2H-tin disulfide in P-3m1, #164, [11-20], [1-100] shear strain component = +3%
functional: r²SCAN+D3(BJ)
average nearest-neighbour interatomic distance: 2.548 angstrom
minimum first-shell coordination distance d_min of S: 2.548 angstrom
largest S–ligand distance in the first coordination shell: 2.590 angstrom

SiO2 in Cc
functional: GGA-PBEsol
volume per atom: 16 A^3/atom
measured: volume 14.74 Å³/atom (diffraction)

CdIn2GeSbAs3 in Cm, #8
functional: WC
remark: doubtful: it includes the strain energy of another functional's geometry
formation energy from the elements: -0.1 eV per atom

zinc-blende AlAs in F-43m, +1.5% biaxial strain in the (110) plane, other dimensions held
functional: GW (G0W0@HSE06)
computed smallest valence-to-conduction band gap at the same k-point: 3.016 eV
measured: unstrained AlAs (zincblende, F-43m): smallest direct gap 3.14 eV (300 K, transmission)